With PBEsol+D3, we obtain for cinnabar (HgS) (P3221) (-1.6% biaxial strain in the (11-20) plane) a lowest zone-center optical phonon frequency (negative if imaginary) of 47.95 cm-1. With PBEsol, we obtain for ordered Al2Sn0.5Si0.5S (I-4) a single-crystal elastic constant C13 of 47.43 GPa, a single-crystal elastic constant C33 of 90.07 GPa, a single-crystal elastic constant C44 of 37.44 GPa, a Poisson's ratio νH in the Hill approximation of 0.298, a polycrystalline P-wave velocity of 5.887 km/s and a polycrystalline transverse sound velocity of 3.155 km/s. With EV93, we obtain for Ga5N2P2As (Imm2) (remark: doubtful) a directionally averaged hole effective mass (harmonic mean) of 0.256 m₀. Calculations on ScAsO4 (I41/a) with LDA yield a lowest zone-center optical phonon frequency (negative if imaginary) of 176.8 cm-1. With PBEsol, we obtain for Ta4ZrRh (P4/mmm) an enthalpy of formation of -0.10 eV/atom. With HSE06, we obtain for KAgZrF6 (P312) (at 10 GPa) a calculated band gap of 5.09 eV. With OFR2, we obtain for SrAgIn2Sn (I4mm) (remark: doubtful: it includes the strain energy of another functional's geometry) an enthalpy of formation of -0.41 eV/atom. Calculations on CaAuSi2 (P6_3/mmc) with r²SCAN+rVV10 yield a mean atomic volume of 20.1 Å³/atom. With HSE12, we obtain for Co2Al2Ge (P-3m1) a calculated band gap of 0.00 eV. With HSE06, we obtain for SrAl2O4 (Pnma) (external pressure of 10 GPa) a calculated band gap of 6.32 eV. As measured, SrAl2O4 (P21) at ambient pressure has an optical gap of 6.5 eV (onset of fundamental absorption in VUV spectra). With r²SCAN, we obtain for Pb4SnSe2Te3 (R3m) ((0001) biaxial strain, ε = -1.5%) a unit cell dimension a of 4.427 Å, a lattice parameter c of 55.89 Å, a ρ_calc of 7.815 g cm⁻³, a mean NN distance of 3.134 Å, a min. Sn–1NN distance of 3.146 Å and a maximum first-shell Sn–neighbour separation r_max of 3.172 Å. Calculations on CsAuH2 (R-3m) with PBEsol (remark: doubtful: it relaxed to a cell whose proportions differ from the given one's by over 8%) yield a static dielectric constant κ of 6.0. Calculations on AuCuGa2O4 (P-6m2) with HSE06 yield a lowest zone-center optical phonon frequency (negative if imaginary) of 50.54 cm-1. Calculations on W3VCN (Imm2) ((010) biaxial strain, ε = -3%) with r²SCAN yield a maximum first-shell C–neighbour separation r_max of 2.158 Å and a lattice strain Δd/d0 of the (010) planes of 1.361 %. Calculations on Rb2NaInBr4 (P2/m) with LDA yield an electron effective mass m* of 0.58 m₀. With r²SCAN, we obtain for BaRuN (P4_2/mmc) an enthalpy of formation of -0.33 eV/atom. With r²SCAN+D4, we obtain for LiZn2GaS4 (I-42m) a calculated band gap of 3.16 eV. With LDA, we obtain for CaInAlS4 (Cmcm) (remark: doubtful: it includes the strain energy of another functional's geometry) an enthalpy of formation of -1.28 eV/atom. With HISS, we obtain for VCu4 (C2/m) (remark: not the ground state) a calculated band gap of 0.00 eV. With r²SCAN, we obtain for SrBaF4 (R-3m) a lowest zone-center optical phonon frequency (negative if imaginary) of 79.44 cm-1, an average lattice thermal conductivity at room temperature of 5.065 W/(m K), a phonon thermal conductivity perpendicular to the c-axis at room temperature of 5.100 W/(m K), a κL,c(300 K) of 4.995 W/(m K) and an average lattice thermal conductivity of the isotopically pure crystal at room temperature of 5.074 W/(m K). Calculations on ordered Sn0.5Ge0.5C2 (P3m1) with LDA yield a density of states within about 0.4 eV of the Fermi energy of 0.170 states/eV per atom. With r²SCAN+D3(BJ), we obtain for GaBr2I (P-1) an enthalpy of formation of -1.03 eV/atom. With PBEsol, we obtain for BaLaNi2P2 (P-3m1) (fixed BaLaNi2As2 cell) (remark: without LO-TO splitting) an ω_max(Γ) of 249 cm-1. With AM05, we obtain for NaAlSiSe4 (I-4) a directionally averaged hole effective mass (harmonic mean) of 1.251 m₀. With rVV10, we obtain for B1 CaO a mean atomic volume of 14.1 Å³/atom. In experiments on it, the volume is 13.95 Å³/atom (298 K, diffraction). Calculations on Sn6STe5 (P-3m1) with LDA (remark: without LO-TO splitting) yield an ω_max(Γ) of 187 cm-1. Calculations on ordered HgMnS1.5Te0.5 (Pm) with HSEsol yield a net magnetic moment μ of 0.00 μ_B/atom. With optPBE-vdW, we obtain for HgTe (F-43m) (+1% uniaxial strain along [111]) a mean atomic volume of 37.6 Å³/atom. In the lab, unstrained HgTe (F-43m) shows a volume of 33.85 Å³/atom (diffraction). Calculations on ZrAlB4 (Pmmm) (1/1 superlattice) with HSE06 yield an elastic Debye temperature θD of 887.1 K. With PBEsol, we obtain for CsRb2InBrCl3 (Pm) a mean atomic volume of 36.7 Å³/atom. Calculations on Sn2PbSiO8 (Cmmm) with LDA yield an enthalpy of formation of -2.00 eV/atom. With SG4, we obtain for AgAlSSe (I2_12_12_1) (remark: doubtful) a directionally averaged hole effective mass (harmonic mean) of 0.980 m₀.